DFT results

formula  symmetry  case  functional  remark  result  experimental value
NiAl5  P2/m  -  r2SCAN  -  density of states within about 0.2 eV of the Fermi level 0.354 states/eV per atom  -
Cd2HgSTe2  P3m1  Bi substituting for Te (next to 1 Cd and 3 Hg), 1 in 8  LDA  doubtful: it includes the strain energy of another functional's geometry  substitution energy 1.21 eV  -
GaAlS3  C2/m  (100) surface plane, 7.6 Å film  PBEsol+D3  -  ionization potential 6.14 eV  -
B2 TiFe  -  (110) surface plane, 8.2 Å film  r2SCAN+rVV10  -  work function 4.69 eV  -
Si6CN7  Pm  close pair  PBE+D3  -  net spin moment of the cell 2 μB; largest spin moment on one atom 0.865 μB  -
Al7P6As  Cm  neutral Al vacancy (site 4 of 7), 42-atom cell, from the pure elements  WC  doubtful: it includes the strain energy of another functional's geometry  formation energy 4.85 eV  -
Si  Ia-3  (110) surface, 4.7 Å film, hydrogen-capped  WC  doubtful: it includes the strain energy of another functional's geometry  surface energy relative to the bulk and H2 molecules 0.135 J/m²  -
TaNbP2  Imm2  (100) surface plane, 6.6 Å film  PET-OMat-S+D3(BJ) (machine-learned potential)  -  surface energy 3.29 J/m²  -
Ge2BiSbTe5  Cm  (010) surface, 6.1 Å film  LDA  -  electron affinity 3.96 eV  -
tetragonal silver indium sulfide  -  -  SevenNet-0 (machine-learned potential)  -  volume 25.4 Å³ per atom  volume 24.16 Å³/atom (diffraction)
wurtzite indium phosphide  P63mc  (11-20) surface plane, 4.1 Å film  PBE+D4  -  ionization potential 5.61 eV  InP (F-43m): ionisation energy 5.7 eV (sum of gap and electron affinity)
In5GaTe3Se3  Cm  ultrathin sheet, 1 layer  PBE0@PBE  -  calculated band gap 2.84 eV  -
In2Al3Ga5N10  Pm  -  MACE-MPA-0+D3(BJ) (machine-learned potential)  -  transverse speed of sound in a polycrystal 4.247 km/s; elastic Debye temperature 658.9 K  -
rock-salt calcium telluride  Fm-3m  (001) surface plane, 12.6 Å film  r2SCAN  -  electron affinity 2.82 eV  CaTe (Fm-3m): electron affinity 3.53 eV (temperature dependence of conductivity and thermionic emission)
Ti (titanium)  P6/mmm  -  PBE  -  lattice constant a 4.580 Å; lattice constant c 2.831 Å; density 4.635 g/cm³; mean distance to the nearest neighbour 2.707 Å; shortest distance between two atoms 2.645 Å  a = 4.625, c = 2.813 Å (ω); Ti (P63/mmc): density 4.5 g/cm³ (298 K)
NiSi  -  (001) film, about 11 Å thick, with Ge for the outermost Si  r2SCAN  -  density of states within about 0.2 eV of the Fermi level 0.368 states/eV per atom  -
TiSn2S6  C2/m  -  r2SCAN  -  hole mass (harmonic mean over directions) 0.511 m_e  -
Ge5Si  I-4m2  B dopant on a Si site, 1 in 5  PBE  doubtful  substitution energy 0.99 eV  -
TiSeTe  P3m1  ultrathin sheet, 3 layers  LDA  doubtful  work function 5.06 eV  -
ZrNi4Zn  F-43m  neutral Zr vacancy, 24-atom cell  LDA  -  density of states within about 0.4 eV of the Fermi level 0.759 states/eV per atom  -
ScInN2  P4/mmm  (110) surface, 11.5 Å film  LDA  -  electron affinity 3.87 eV  -
MoVS4  P-6m2  neutral S vacancy (next to 3 Mo), 24-atom cell, from the pure elements  LDA  doubtful: it includes the strain energy of another functional's geometry  formation energy 3.55 eV  -
rock-salt zinc oxide  Fm-3m  -  GW (G0W0@PBE)  -  calculated band gap 2.04 eV  ZnO (hexagonal): band gap 3.2 eV (300 K, direct)
W4S5Te3  Cm  Ta dopant on a W site (next to 5 S and 1 Te), 1 in 8  MACE-MPA-0+D3(BJ) (machine-learned potential)  -  substitution energy -1.06 eV  -
Ba3LaAs2  Immm  (100) surface plane, 9.3 Å film  PBEsol  -  surface energy 0.42 J/m²  -
CdHgSTe  R3m  (11-20) surface plane, 8.7 Å film  PW91  -  ionization potential 5.32 eV  -
Al2Cu  P-3m1  (10-10) surface, 12.5 Å film  PBE  -  mean distance to the nearest neighbour 2.514 Å; distance between the film's outermost nuclei 11.14 Å; shortest distance between two atoms 2.484 Å  -
SnSi5C6  P3m1  -  PBEsol  -  lattice constant a 3.159 Å; lattice constant c 15.58 Å  -
WNbO4  Cmmm  (010) surface, 14.1 Å film  optB88-vdW  doubtful: it includes the strain energy of another functional's geometry  surface energy 1.40 J/m²  -
PbTe (lead telluride)  Fm-3m  (110) surface plane, 18.1 Å film  r2SCAN+rVV10  -  surface energy 0.46 J/m²  -
CuZnO2  -  (110) slab, about 8 Å thick ({110} on the underlying tetragonal axes), with Pb for the outermost Cu  r2SCAN  -  largest spin moment on one atom 0.519 μB  -
VMoCo3Ni  C2  -  revPBE  doubtful  energy of mixing from VMoNi4 and VMoCo4 in the C2/m structure 12.12 meV/atom  -